Simulation summary

When copper (Cu) (-1.6% biaxial strain parallel to (001)) is calculated with EAM (force field), the average volume per atom is 12.0 Å³/atom. When unstrained Cu (Fm-3m) is measured, the volume is 11.50 Å³/atom (diffraction).

We ran SCAN on defect chalcopyrite Al2HgS4 and found that its calculated lowest direct bandgap is 2.654 eV.

When tetragonal TaMoCN in #123 is calculated with PBEsol, the D_calc is 12.13 g/cm³, the mean nearest-neighbour distance is 2.167 Å, the cell parameter a is 3.064 Å, the lattice constant c is 4.417 Å and the Mo-site bond length averaged over the 6 nearest neighbours is 2.181 Å.

We ran r2SCANh on Li4Zn3CdAs4 in P-43m and found that its calculated band-gap energy is 1.56 eV.

We ran LDA on Pd2ZrSi2 in I4/mmm and found that its average volume per atom is 15.2 Å³/atom.

We ran PBEsol on tetragonal Rh2SrP2 in #139 and found that its average volume per atom is 17.8 Å³/atom.

We ran GW (G₀W₀@PBE) on 2H-silicon carbide in #186 (under +2.25% shear between [0001] and [11-20]) and found that its calculated band-gap energy is 3.07 eV. In experiments on unstrained SiC (2H, P63mc), the band gap is 3.2 eV.

We ran r2SCAN on cubic RuMo2W in #225 and found that its D(E) averaged from about 0.2 eV below to about 0.2 eV above E_F is 1.133 states/eV per atom and its average Fermi velocity is 4.021 10⁵ m/s.

When tetragonal ZnBeS2 in #115 (uniaxially strained by -2.4% along [001]) is calculated with PBE, the calculated lowest direct bandgap is 3.193 eV.

When LiGa in Fd-3m is calculated with PBE, the average Fermi velocity is 6.154 10⁵ m/s.

When γ-titanium aluminide in #123 (at 8 GPa) is calculated with vdW-DF-cx, the (ρλ)_ab is 7.632 10⁻¹⁶ Ω m² and the (ρλ)_c is 9.993 10⁻¹⁶ Ω m².

We ran PBEsol on rock-salt lanthanum monotelluride in #225 (at 4.5 GPa) and found that its cell parameter a is 6.258 Å, its D_calc is 7.224 g/cm³, its mean nearest-neighbour distance is 3.129 Å, its shortest Te nearest-neighbour distance is 3.129 Å, its longest center-to-vertex distance in the Te coordination polyhedron is 3.129 Å and its ΔV/V_0 is -6.125 %. Measurements on LaTe (cubic, Fm-3m) at ambient pressure find a density of 6.68 g/cm³ (theoretical density). Measurements on LaTe (rock-salt, Fm-3m) at ambient pressure find a = 6.41 Å.